Calculated properties

According to LDA, the (100) face of Al$_2$GaAuLa (Imm2) (6.5 Å film) has a work function of 4.1 eV. According to r²SCAN, the (100) face of PdRb$_2$H$_4$ (P4$_2$/mnm) (11.6 Å film) has an electron affinity of 1.3 eV. At the HSEsol level, the (110) face of Cd$_2$SPo (I-42d) (6.7 Å film) (remark: doubtful: it includes the strain energy of another functional's geometry) shows a surface energy of 0.3 J/m2. According to GGA-PBEsol, palladium incorporated on the nickel sublattice in SnNi$_2$Sc$_5$ (Fmmm) (1 in 8) has a density of states within about 0.4 eV of the Fermi level of 1.150 states/eV per atom. At the r2SCANh level, La4Se3S5 (P1) (remark: doubtful: it includes the strain energy of another functional's geometry) shows an energy of mixing from LaSe2 and LaS2 in the P21/c structure of 12.12 meV/atom. According to HSEsol, V substituting for Mo in Mo2Ga2C (P63/mmc) (25% V) has a density of states within about 0.4 eV of the Fermi level of 0.352 states/eV per atom. At the SOGGA level, AlMoNiB$_2$ (C2/m) shows a density of states within about 0.4 eV of the Fermi level of 0.379 states/eV per atom. According to SevenNet-l3i5 (machine-learned potential), a neutral F vacancy in PbBiO2F (P21/m) (30-atom cell, from the pure elements) has a formation energy of 3.9 eV. At the LDA level, the (11-20) face of CoTi$_3$S$_6$ (R-3) (5.7 Å film) (remark: doubtful: it includes the strain energy of another functional's geometry) shows a surface energy of 1.0 J/m2. At the HSE level, the (010) face of Sc$_5$MgSe$_6$ (C2/m) (5.7 Å film) shows a density of states within about 0.2 eV of the Fermi level of 0.398 states/eV per atom. According to r²SCAN, SnAu$_3$Cu$_2$ (P1) (remark: doubtful: the cells may differ in a second way, such as a distortion that only some of them made, so their differences needn't come from the stated change) has a reflectance at 589 nm of 68.79 %, a refractive index at 589 nm of 1.920, an extinction coefficient at 589 nm of 4.011, a refractive index at 193 nm of 1.326 and an extinction coefficient at 193 nm of 1.741. According to HSE, the (10-11) surface of AlB2-type CrB2 (P6/mmm) (5.8 Å film) has a calculated band gap of 0.0 eV. In experiments on bulk CrB2 (P6/mmm), the band gap is 0 eV (a metal, no gap). According to r²SCAN, the (110) face of BiZnCu (F-43m) (8.7 Å film) has a mean distance to the nearest neighbour of 2.537 Å, a distance between the film's outermost nuclei of 8.107 Å and a shortest distance between two atoms of 2.417 Å. At the vdW-DF2 level, Pt$_3$Co$_8$ (C2/m) (remark: doubtful: it includes the strain energy of another functional's geometry) shows a formation energy of 0.0 eV/atom. According to PET-OMAD-S (machine-learned potential), a neutral copper monovacancy in PtCuSb (F-43m) (24-atom cell, from the pure elements) has a formation energy of 0.4 eV. At the r²SCAN level, ZnCdO$_2$ (P-4m2) shows a lattice constant a of 3.388 Å and a lattice constant c of 9.754 Å. At the r²SCAN level, the (100) face of TaHfC$_2$ (P4/nmm) (6.4 Å film) (remark: doubtful: it includes the strain energy of another functional's geometry) shows a surface energy of 3.6 J/m2. According to GGA-PBEsol, a neutral tin monovacancy (next to 12 Pd) in Sn$_3$Au$_6$Pd$_7$ (P4/mmm) (32-atom cell) has a density of states within about 0.4 eV of the Fermi level of 0.432 states/eV per atom. At the LDA level, NiCu$_3$O$_4$ (Fmmm) (remark: doubtful: it includes the strain energy of another functional's geometry) shows a formation energy of -0.9 eV/atom. At the HSEsol level, the (100) face of Ni$_3$Rh (I4/mmm) (3.5 Å film) shows a calculated band gap of 0.0 eV. At the HSE12s level, the (010) face of Cs$_2$TeO$_2$F$_4$ (C2/m) (12.5 Å film) shows a calculated band gap of 5.5 eV. At the HSE level, silicon incorporated on the antimony sublattice in AlInPSb (Pmc2$_1$) (1 in 8) shows a calculated widest gap near the Fermi level of 0.762 eV and a calculated gap between filled and empty levels of 0.000 eV. At the r²SCAN level, a neutral tin monovacancy in SnPd$_2$SrAs (P4/nmm) (30-atom cell, from the pure elements) shows a formation energy of 2.1 eV. According to HSE, V$_3$Ta$_3$N$_{10}$ (Amm2) has a calculated band gap of 1.4 eV. According to rVV10, a neutral sulfur-on-selenium antisite in AlPS$_2$Se$_2$ (P222) (24-atom cell) has a calculated widest gap near the Fermi level of 1.341 eV and a calculated gap between filled and empty levels of 1.341 eV. At the rMS-RPBEl level, Ni$_4$W$_3$NbGe$_4$ (Pm) shows a density of states within about 0.4 eV of the Fermi level of 0.456 states/eV per atom. According to r²SCAN, the (110) face of Sn$_4$MnTe$_5$ (I4) (13.8 Å film) (remark: not the ground state) has a mean distance to the nearest neighbour of 2.906 Å, a distance between the film's outermost nuclei of 12.06 Å and a shortest distance between two atoms of 2.777 Å. At the HSE level, the (11-20) surface of FrOsF6 (R-3) (4.0 Å film) shows a largest spin moment on one atom of 1.736 μB. According to r²SCAN, phosphorus incorporated on the silicon sublattice (site 3 of 5) in Ge$_3$Si$_5$ (P2/m) (1 in 20) has a lattice constant a of 6.769 Å, a lattice constant b of 3.897 Å, a lattice constant c of 12.89 Å, a mean distance from the doped site to its 4 nearest neighbours of 2.398 Å and a change in volume per atom of -0.472 %. According to GGA-PBEsol, NiIrZr (P2$_1$/m) has a volume of 16 Å³/atom. At the r²SCAN level, the (001) face of Ni$_4$NbP$_2$ (P4$_2$/mnm) (8.8 Å film) shows a surface energy of 2.2 J/m2. At the HSE level, TiCuCsSe$_3$ (P2$_1$/m) shows a median energy of the optical transitions of 4.049 eV.